| crystal | symmetry | system | functional | remark | result | experimental value |
|---|---|---|---|---|---|---|
| hexagonal MgAg6Al | P-6m2 | neutral N interstitial defect (N_i), periodic cell with 24 atoms | PBEsol | - | DOS within ~0.4 eV of EF 0.273 states/eV per atom | - |
| La2Y2Sb3Bi | I4/mmm | - | MGGAC | doubtful: the average over energy may be far from the value at the Fermi level itself, and can even change the other way | DOS within ~0.4 eV of EF 0.095 states/eV per atom | - |
| tetragonal Sc2HfIr9 | P4/mmm | neutral Hf on the Ir site (Hf_Ir) (site 2 of 4), periodic cell with 24 atoms | GAM | - | DOS within ~0.4 eV of EF 0.820 states/eV per atom | - |
| tetragonal Ru6NiCu2Al5 | P4mm | - | r2SCAN | - | DOS within ~0.4 eV of EF 0.883 states/eV per atom | - |
| hexagonal HfZrCGe | P-6m2 | - | WC | - | DOS within ~0.4 eV of EF 0.361 states/eV per atom | - |
| ScRh2CoC | P4/mmm | Cu substituting for Rh, 1 in 12 | HSE06 | - | DOS within ~0.4 eV of EF 0.229 states/eV per atom | - |
| monoclinic Pt5PdGe2Si | Cm | neutral Pt-site vacancy (V_Pt) (site 2 of 3), periodic cell with 27 atoms | PBEsol | - | DOS within ~0.4 eV of EF 0.244 states/eV per atom | - |
| cubic LaAuCu4 | F-43m | neutral Cu on the Au site (Cu_Au), periodic cell with 24 atoms | r2SCAN | - | DOS within ~0.4 eV of EF 0.454 states/eV per atom | - |
| L12 Ni3Ge | Pm-3m | Co substituting for Ge, 1 in 8 | HSE06 | - | DOS within ~0.4 eV of EF 0.264 states/eV per atom; electron spin polarization in an energy window around EF 9.63 %; total spin moment per cell 11.45 Bohr magnetons; largest atomic spin magnetic moment 2.206 Bohr magnetons | - |
| orthorhombic V5Cr | Cmmm | vanadium-site Mn (Mn_V) (site 2 of 3), x_Mn = 20% | HSE12s | - | DOS within ~0.4 eV of EF 0.638 states/eV per atom | - |
| monoclinic ScPdGa4 | P21/m | Ga-site Hg (Hg_Ga) (10-fold site), 1 in every 16 substituted | HSE06 | - | DOS within ~0.4 eV of EF 0.245 states/eV per atom | - |
| tetragonal Mg2Rh2Zn | P4/mbm | - | LDA | - | DOS within ~0.4 eV of EF 0.551 states/eV per atom | - |
| orthorhombic SrCuO2 | Cmcm | Cu-site Re (Re_Cu), 1 in every 8 substituted | HSE06 | - | DOS within ~0.4 eV of EF 0.043 states/eV per atom; electron spin polarization in an energy window around EF 2.09 %; total spin moment per cell 0.392 Bohr magnetons; largest atomic spin magnetic moment 0.679 Bohr magnetons | - |
| cubic Au7Zn | Fm-3m | Zn-site In (In_Zn), 1 in every 4 substituted | PBEsol+D3(BJ) | - | DOS within ~0.4 eV of EF 0.320 states/eV per atom | - |
| monoclinic V5S8 | C2/m | vanadium-site Cl (Cl_V) (site 3 of 3), 1 in every 10 substituted | HSE06 | doubtful: the cell isn't fully relaxed | DOS within ~0.4 eV of EF 0.074 states/eV per atom; electron spin polarization in an energy window around EF 96.18 %; total spin moment per cell 14 Bohr magnetons; largest atomic spin magnetic moment 1.914 Bohr magnetons | - |
| Nb2TiMoC4 | I-4m2 | Fe substituting for Mo, 1 in 4 | PBEsol | - | DOS within ~0.4 eV of EF 0.455 states/eV per atom; electron spin polarization in an energy window around EF -2.72 %; total spin moment per cell 2.519 Bohr magnetons; largest atomic spin magnetic moment 2.076 Bohr magnetons | - |
| hexagonal Zr3Ti3Sn2Si | P-62m | Zr-site Mo (Mo_Zr), 1 in every 9 substituted | r2SCAN | - | DOS within ~0.4 eV of EF 0.513 states/eV per atom | - |
| hexagonal MgHf4InC2 | P-6m2 | In-site Cd (Cd_In), 1 in every 4 substituted | PBEsol | - | DOS within ~0.4 eV of EF 0.521 states/eV per atom | - |
| MnCo3 | P-6m2 | - | r2SCAN | - | DOS within ~0.4 eV of EF 0.879 states/eV per atom; electron spin polarization in an energy window around EF -65.92 %; largest atomic spin magnetic moment 3.500 Bohr magnetons | Co0.75Mn0.25 (alloy, Fm-3m): ordered moment = 0.6 μB (for Co, average moment) |
| tetragonal Hf4ZrC2N3 | I4mm | neutral Zr-site vacancy (V_Zr), periodic cell with 50 atoms | HISS | - | DOS within ~0.4 eV of EF 0.187 states/eV per atom | - |
| Ta2TiC2Si | I4mm | neutral Ti vacancy, 30-atom cell | r2SCAN | - | DOS within ~0.4 eV of EF 0.406 states/eV per atom | - |
| hexagonal LaRh6Ge3As | P-6m2 | Ge-site Bi (Bi_Ge), 1 in every 9 substituted | rVV10 | - | DOS within ~0.4 eV of EF 0.426 states/eV per atom | - |
| monoclinic Nb2CrFe2Ru | C2/m | - | PBEsol+SOC | - | DOS within ~0.4 eV of EF 1.229 states/eV per atom; largest atomic spin magnetic moment 0.718 Bohr magnetons; magnitude of the largest atomic orbital magnetic moment 0.041 Bohr magnetons | - |
| Sc4Ru7Ge6 | Im-3m | Si substituting for Ge, 1 in 12 | vdW-DF3-opt1 | - | DOS within ~0.4 eV of EF 0.750 states/eV per atom | - |